Calculated properties

In2SbBi (P4mm, tetragonal), pressure: 6 GPa / PBE+D3+SOC / electronic DOS g(EF) 0.356 states/eV per atom / mean Fermi velocity ⟨vF⟩ 6.063 10⁵ m/s
GeSb (P4/mmm, tetragonal) / PW91 / electronic DOS g(EF) 0.525 states/eV per atom / mean Fermi velocity ⟨vF⟩ 11.96 10⁵ m/s
PbRuSr2O6 (I4/m, tetragonal) / WC / electronic DOS g(EF) 0.226 states/eV per atom / spin polarisation near the Fermi level -52.13 % / highest spin moment of any atom 1.459 μ_B
AlWTi (P-6m2, hexagonal), pressure: 5 GPa / RPBE / electronic DOS g(EF) 0.453 states/eV per atom / mean Fermi velocity ⟨vF⟩ 4.980 10⁵ m/s
In2Hf4BO (P-3m1, trigonal) / AM05 / electronic DOS g(EF) 0.489 states/eV per atom
rock salt NbN / DFT (PBEsol) (remark: doubtful) / electronic DOS g(EF) 0.477 states/eV per atom / mean Fermi velocity ⟨vF⟩ 8.259 10⁵ m/s
Sn2NiCu5 (Amm2, orthorhombic), pressure: 10 GPa / DFT (PBE) / electronic DOS g(EF) 0.371 states/eV per atom
Pd3Co2Fe5 (P4/mmm, tetragonal) / rev-vdW-DF2 / electronic DOS g(EF) 0.941 states/eV per atom / spin polarisation near the Fermi level -66.36 % / highest spin moment of any atom 2.957 μ_B
LaMg7 (P4/mmm, tetragonal) / PBE+SOC / electronic DOS g(EF) 0.537 states/eV per atom
Sn2NiCuAg4 (P-4m2, tetragonal) / TPSS / electronic DOS g(EF) 0.359 states/eV per atom
VC (P6_3/mmc, hexagonal), initial structure: wurtzite / r2SCAN meta-GGA / electronic DOS g(EF) 0.639 states/eV per atom / mean Fermi velocity ⟨vF⟩ 3.897 10⁵ m/s
TiNi (P4/nmm), +1% biaxial strain in the (001) plane / DFT-LDA / electronic DOS g(EF) 1.131 states/eV per atom / mean Fermi velocity ⟨vF⟩ 2.231 10⁵ m/s / elastic strain energy 1.966 meV/atom / average in-plane stress (tensile positive) 2.441 GPa
AlTiLa2Se6 (P4/mmm, tetragonal) / r2SCAN meta-GGA / electronic DOS g(EF) 0.494 states/eV per atom
AgAl (Pmmn), -1.2% biaxial strain in the (010) plane / DFT (PBE) / electronic DOS g(EF) 0.236 states/eV per atom / average in-plane stress (tensile positive) -1.580 GPa
SnGe (R-3m) / RPBE / electronic DOS g(EF) 0.165 states/eV per atom
ScBSb2 (P3m1, trigonal) / DFT-LDA / electronic DOS g(EF) 0.811 states/eV per atom / mean Fermi velocity ⟨vF⟩ 2.398 10⁵ m/s
Co (Fm-3m) / DFT (PBEsol) / electronic DOS g(EF) 1.158 states/eV per atom / mean Fermi velocity ⟨vF⟩ 3.891 10⁵ m/s / spin polarisation near the Fermi level -74.07 % / Hill-averaged shear modulus GH 121.3 GPa / E_Hill 311.9 GPa / elastic constant C11 341.0 GPa [observed: Young's modulus 199.7 GPa (β (fcc), 298 K), C11 225 GPa (298 K); Co (P63/mmc): shear modulus 76.3 GPa]
VFe2Sn (Ama2) / DFT (PBE) / electronic DOS g(EF) 0.792 states/eV per atom / spin polarisation near the Fermi level 27.63 % / highest spin moment of any atom 2.229 μ_B
Mn2AsBr (P3m1, trigonal), in the Mn2PBr lattice / rVV10 / electronic DOS g(EF) 0.488 states/eV per atom / mean Fermi velocity ⟨vF⟩ 1.530 10⁵ m/s
Al (Fm-3m, cubic) / DFT (PBEsol) / electronic DOS g(EF) 0.415 states/eV per atom / mean Fermi velocity ⟨vF⟩ 14.28 10⁵ m/s
Au5Ba (P6/mmm, hexagonal) / DFT-LDA / electronic DOS g(EF) 0.442 states/eV per atom
SnFe4Ti2C (P4/mmm, tetragonal), pressure: 2.5 GPa / DFT-LDA / electronic DOS g(EF) 0.224 states/eV per atom
CrSn2 (P6422) / PW91 (remark: not the ground state) / electronic DOS g(EF) 0.848 states/eV per atom / highest spin moment of any atom 3.108 μ_B
InTlNP (R3m, rhombohedral), pressure: 6 GPa / DFT (PBEsol) / electronic DOS g(EF) 0.189 states/eV per atom